First-principles data

crystal, symmetry, case, theory, remark, highest-frequency Γ mode without LO–TO splitting [cm^-1], experimental value
AuCu2Fe, R-3m, -, PET-OMat-S (machine-learned potential), without LO-TO splitting, 257, -
Al4GaBAs6, P3m1, -, DFT (PBEsol), without LO-TO splitting, 628, -
Au6Ta7, R-3m, -, EAM (force field), without LO-TO splitting, 202, -
Pd2Co, Cmcm, -, r2SCAN meta-GGA, without LO-TO splitting, 227, -
CoIrOs4Si2, P-4m2, -, PET-OMat-S (machine-learned potential), without LO-TO splitting, 259, -
AlGa4As5, I-4, +1.5% equibiaxial strain in (001), MACE-MPA-0 (machine-learned potential), without LO-TO splitting, 319, -
TaAg2Al2Ge, I4/mmm, -, DFT (PBEsol), without LO-TO splitting, 285, -
Re5Ta4Ti, P4/mmm, -, HSE06 hybrid DFT, without LO-TO splitting, 338, -
MnSc2GeO6, R3, -, PET-OMat-S (machine-learned potential), without LO-TO splitting, 629, -
FeRu2Nb, P4/mmm, -, rVV10, without LO-TO splitting, 240, -
Al8Pd7Ni, Cm, -, PET-OMat-S (machine-learned potential), without LO-TO splitting, 348, -
Al3Te4, C2/m, -, PET-OMat-S (machine-learned potential), without LO-TO splitting, 313, -
SnSiC4As8, P-43m, -, PET-OMat-S (machine-learned potential), without LO-TO splitting, 1038, -
InAg2Ca3, P4/mmm, -, DFT (PBEsol), without LO-TO splitting, 180, -
Zn2TlCsP2, P-3m1, -, r2SCAN meta-GGA, without LO-TO splitting, 332, -
CBrN, P4/nmm, at 0.5 GPa, r2SCAN+D3(BJ), without LO-TO splitting, 2244, "CBrN (Pmmn) at ambient pressure: highest zone-centre phonon = 2190 cm⁻¹ (polycrystal, 78 K, Raman)"
GaBSi4As2, I-4, -, PET-MAD-S 1.6 (machine-learned potential), without LO-TO splitting, 685, -
Mn4NbSc, P4/mmm, -, PET-OMat-S (machine-learned potential), without LO-TO splitting, 290, -
AlCoPt, P-62m, -, DFT (PBEsol), without LO-TO splitting, 465, -
SnInCuSe4, Imma, -, PET-OMat-S (machine-learned potential), without LO-TO splitting, 206, -
Hg3Mg2Te5, I-4m2, -, PET-OMat-S+D3(BJ) (machine-learned potential), without LO-TO splitting, 272, -
Zr5Ga2C3, R-3m, -, DFT (PBEsol), without LO-TO splitting, 600, -
RhIrBa2Sb2F2, P-4m2, -, PET-MAD-S 1.6 (machine-learned potential), without LO-TO splitting, 253, -
In2NaBr3, Immm, -, DFT (PBEsol), without LO-TO splitting, 147, -
HfAl2ZnN4, Pm, -, MACE-MPA-0+D3(BJ) (machine-learned potential), without LO-TO splitting, 748, -
C2H6N10O2, P-1, at 4 GPa, rVV10, without LO-TO splitting, 3035, -
Mg2ZnS2Se, C2, -, PET-OMAD-S (machine-learned potential), without LO-TO splitting, 360, -
Ga2ZnCo9, P4/mmm, -, PET-OMat-S (machine-learned potential), without LO-TO splitting, 255, -
tribromofluoromethane, Pnma, under 3 GPa pressure, r2SCAN+D3(BJ), without LO-TO splitting, 1059, -
ZnHg2BeTe4, R3m, -, vdW-DF2, without LO-TO splitting, 422, -
RhAu4, Immm, -, SevenNet-l3i5 (machine-learned potential), without LO-TO splitting, 140, -
FePt3Ni2, Cmmm, -, SevenNet-0 (machine-learned potential), without LO-TO splitting, 204, -